Computed values

- TaPtSi (P6_3mc, no. 186): PBEsol DOS within ~0.2 eV of EF 0.589 states/eV per atom, GH 64.75 GPa, VRH-averaged elastic modulus E 176.4 GPa, elastic stiffness c11 348.7 GPa, elastic stiffness c12 229.8 GPa, elastic stiffness c13 160.4 GPa
- SiC (Imm2, no. 44), 5 GPa: PET-MAD-S 1.6 (machine-learned potential) V/N 10.5 Å³ per atom; vs experiment: SiC (R3m) at ambient pressure: volume 10.36 Å³/atom (diffraction)
- LiScCl4 (P2/m): PET-OMAD-S+D3(BJ) (machine-learned potential) frequency of the lowest Γ-point optical mode (negative values denote imaginary frequencies) 96.28 1/cm
- W2PtNi (Pmm2, no. 25): optB88-vdW V/N 14.6 Å³ per atom
- MnFe2 (Cmcm, no. 63), +2.4% (100) biaxial strain, out-of-plane dimension fixed: r2SCAN (remark: without LO-TO splitting) highest phonon wavenumber at q = 0 (without LO–TO splitting) 287 1/cm
- TiNbGaAl (Pmmm, no. 47): HSE06 E_form -0.46 eV atom⁻¹
- TiNbCo6 (P4/mmm): PBEsol net spin moment 0.63 μB/atom
- ordered Pb2CdS1.5Se1.5 (C2/m, no. 12), [010] axis strained uniaxially by +2.25%: r2SCAN V/N 26.1 Å³ per atom
- half-Heusler LiAlGe: PBEsol (remark: without LO-TO splitting) highest phonon wavenumber at q = 0 (without LO–TO splitting) 338 1/cm
- Zr3Hf2NbN6 (P3m1, no. 156): HSE06 DOS within ~0.4 eV of EF 0.283 states/eV per atom
- Sc3AlAsS3 (Immm, no. 71): HSE06 V/N 18.3 Å³ per atom
- NaLiZnSe2 (P3m1, no. 156): r2SCAN electron band mass 0.17 m_e
- CoPdNi2 (P4/mmm, no. 123): HSE06 (remark: doubtful: it relaxed to a cell whose proportions differ from the given one's by over 8%) polycrystalline transverse sound velocity 2.490 km/s, θD from the mean sound velocity 355.0 K
- Y2ScZrP4 (P2/m, no. 10): r2SCAN E_form -1.76 eV atom⁻¹
- Hf4O2AsTe (P-6m2, no. 187): PBEsol DOS within ~0.2 eV of EF 0.545 states/eV per atom, GH 43.51 GPa, VRH-averaged elastic modulus E 118.9 GPa, elastic stiffness c11 193.0 GPa, elastic stiffness c12 116.3 GPa, elastic stiffness c13 116.9 GPa
- IrO2 (P42/mnm), +3% uniaxial strain along [001], other dimensions held: r2SCAN ρλ along the c-axis 15.45 10⁻¹⁶ Ω m², E(ε) − E(0) 19.32 meV per atom, tension-positive uniaxial stress 18.96 GPa
- Hg3GeO4 (P1): rVV10 GH 14.13 GPa, VRH-averaged elastic modulus E 37.87 GPa, polycrystalline Poisson's ratio ν (Hill average) 0.340, longitudinal acoustic velocity (polycrystalline average) 2.627 km/s, polycrystalline transverse sound velocity 1.295 km/s
- In5Ga2Sb5As2 (R3m, no. 160), 3 GPa: r2SCAN frequency of the lowest Γ-point optical mode (negative values denote imaginary frequencies) 21.09 1/cm
- VTi2SiC4 (P3m1), -1% uniaxial strain along [11-20]: vdW-DF-cx DOS within ~0.2 eV of EF 0.346 states/eV per atom
- ordered In0.5Al0.5Sb (P-4m2, no. 115), -1% equibiaxial strain in (001): PBEsol+SOC V/N 31.5 Å³ per atom
- HfNbC2 (P4/mmm, no. 123): PBEsol θD from the mean sound velocity 643.3 K
- Li4HgSb2 (R-3m, no. 166): r2SCAN density 4.319 g/cm3, average nearest-neighbor distance 2.773 angstrom, unit-cell edge length a 4.837 angstrom, unit-cell parameter c 26.86 angstrom, average distance from the Li site to its first coordination shell 3.132 angstrom
- YErC4 (Cmmm), on the lattice of LaYC4: HSE06 DOS within ~0.2 eV of EF 0.253 states/eV per atom, spin polarization near the Fermi level -4.18 %, max. atomic spin moment ms 2.992 Bohr magnetons
- Zn3PtGa4 (P4/mmm, no. 123): PBEsol V/N 15.6 Å³ per atom